First-principles data

## trigonal Hg2ZnS3 (space group P3m1)
r2SCAN results
phonon cutoff frequency: 328 cm⁻¹
highest zone-center longitudinal optical phonon frequency: 327 cm⁻¹

## tetragonal CuIn5Se4S4 (space group P-42m), holes in the valence band
HSE06 with spin–orbit coupling results
S (600 K, doping 1e+18 cm⁻³): 764 μV K⁻¹
S (600 K, doping 1e+19 cm⁻³): 566 μV K⁻¹
S (600 K, doping 1e+20 cm⁻³): 370 μV K⁻¹
S (600 K, doping 1e+21 cm⁻³): 184 μV K⁻¹

## ScRhTe (space group F-43m)
r²SCAN with spin–orbit coupling results
remark: The undoped crystal's own electrons and holes change the coefficient by 10 μV/K or more up to 10¹⁹ per cm³ at 900 K, and the second set's often at heavier doping and lower temperature too. Those values hang on the gap, and on giving electrons and holes the same relaxation time. r2SCAN usually makes a gap too narrow. HSE06 gives these bands a gap of 0.91 eV
Seebeck coefficient S of the undoped material at 600 K: 134 μV K⁻¹
Seebeck coefficient S of the undoped material at 900 K: 108 μV K⁻¹

## CaAl2O4 (space group P21)
r2SCAN results
maximum thickness-shear electromechanical coupling coefficient k²: 2.4 %
max. e31,f (clamped film): 0.38 C/m²
largest energy harvesting figure of merit e_31,f²/ε: 1.8 GPa

## rhombohedral Bi6GeTe10 (space group R-3m)
r²SCAN with spin–orbit coupling results
remark: The undoped crystal's own electrons and holes change the coefficient by 10 μV/K or more up to 10¹⁹ per cm³ at 300 K, up to 10²⁰ at 600 K and up to 10²⁰ at 900 K, and the second set's often at heavier doping and lower temperature too. Those values, of which some even have their sign reversed, hang on the gap, and on giving electrons and holes the same relaxation time. r2SCAN usually makes a gap too narrow. HSE06 gives these bands a gap of 0.02 eV
300 K conductivity-to-relaxation-time ratio (undoped): 0.50 ×10¹⁸ per Ω m s
600 K conductivity-to-relaxation-time ratio (undoped): 2.3 ×10¹⁸ per Ω m s
900 K conductivity-to-relaxation-time ratio (undoped): 4.9 ×10¹⁸ per Ω m s

## orthorhombic IrGe (space group Pnma)
r2SCAN results
electron–phonon mass-enhancement parameter λ: 0.82
relative contribution of the three lowest phonon branches to λ: 45 %
T_c: 4.1 K
T_c^aniso: 4.6 K
T_c^McMillan: 4.5 K
Tc (Allen-Dynes): 4.7 K
observed: electron–phonon coupling constant = 0.78 (polycrystal, by McMillan's formula, McMillan formula from measured Tc and calorimetric Debye temperature), superconducting temperature = 4.7 K

## 4H-tin(IV) sulfide, T = 600 K
r²SCAN+rVV10 results
a-axis κ_ph within one 100 nm crystallite: 5.4 W/(m·K)
lattice thermal conductivity along the b axis within a single 100 nm grain: 5.4 W/(m·K)
intragrain lattice thermal conductivity along c for a grain size of 100 nm: 0.59 W/(m·K)

## tetragonal lithium peroxide (Li2O2) (space group P42/mnm)
r2SCAN results
phonon free energy F_ph(50 K): 77 meV per atom
phonon free energy F_ph(100 K): 76 meV per atom
phonon free energy F_ph(200 K): 69 meV per atom
phonon free energy F_ph(298 K): 56 meV per atom
phonon free energy F_ph(600 K): -18 meV per atom
phonon free energy F_ph(1000 K): -170 meV per atom

## orthorhombic MgRuO4 (space group Pnc2), T = 600 K
r2SCAN results
upper cut-off frequency enclosing 50% of the integrated spectral thermal conductivity κ(ω): 93 cm⁻¹
upper cut-off frequency enclosing 90% of the integrated spectral thermal conductivity κ(ω): 244 cm⁻¹

## orthorhombic FeAlTiO5 (space group Cmc21), T = 600 K
r²SCAN+U results
lattice contribution to the thermal conductivity parallel to a: 5.2 W/(m·K)
κ_L,b: 4.9 W/(m·K)
phonon thermal conductivity parallel to c: 5.8 W/(m·K)

## tetragonal NbV3O10 (space group P-4m2), holes in the valence band
HSE06 with spin–orbit coupling results
S (600 K, doping 1e+18 cm⁻³): 688 μV K⁻¹
S (600 K, doping 1e+19 cm⁻³): 490 μV K⁻¹
S (600 K, doping 1e+20 cm⁻³): 294 μV K⁻¹
S (600 K, doping 1e+21 cm⁻³): 117 μV K⁻¹

## high-temperature monoclinic bismuth(III) phosphate
r2SCAN results
Bi a-axis RMS displacement at 298 K: 0.085 Å
rms vibrational amplitude of Bi in the b direction at 298 K: 0.085 Å
root mean square atomic displacement (Bi, ∥ c, 298 K): 0.086 Å
P a-axis RMS displacement at 298 K: 0.080 Å
rms vibrational amplitude of P in the b direction at 298 K: 0.075 Å
root mean square atomic displacement (P, ∥ c, 298 K): 0.075 Å

## monoclinic ScSi4B18C (space group C2/m), T = 300 K
r2SCAN results
lattice thermal conductivity (k_L): 14 W/(m·K)
isotope-pure lattice thermal conductivity (LTC): 15 W/(m·K)
lattice thermal conductivity of a polycrystal with 100 nm grains: 7.3 W/(m·K)
lattice thermal diffusivity α_L: 6.4 mm²/s
isochoric heat capacity per unit volume: 2.20 MJ/(m³ K)
heat-capacity-weighted anharmonic linewidth (% of frequency): 0.48

## CsCl-type CsAu (space group Pm-3m), electrons
HSE06 with spin–orbit coupling results
S (300 K, doping 1e+18 cm⁻³): -425 μV K⁻¹
S (300 K, doping 1e+19 cm⁻³): -233 μV K⁻¹
S (300 K, doping 1e+20 cm⁻³): -80 μV K⁻¹

## triclinic FeIn2TeSe3 (space group P1), T = 600 K
r²SCAN+rVV10 results
upper cut-off frequency enclosing 50% of the integrated spectral thermal conductivity κ(ω): 29 cm⁻¹
upper cut-off frequency enclosing 90% of the integrated spectral thermal conductivity κ(ω): 56 cm⁻¹

## tetragonal Y3Si6N11 (space group P4bm), holes in the valence band
HSE06 with spin–orbit coupling results
S (600 K, doping 1e+18 cm⁻³): 654 μV K⁻¹
S (600 K, doping 1e+19 cm⁻³): 456 μV K⁻¹
S (600 K, doping 1e+20 cm⁻³): 261 μV K⁻¹
S (600 K, doping 1e+21 cm⁻³): 84 μV K⁻¹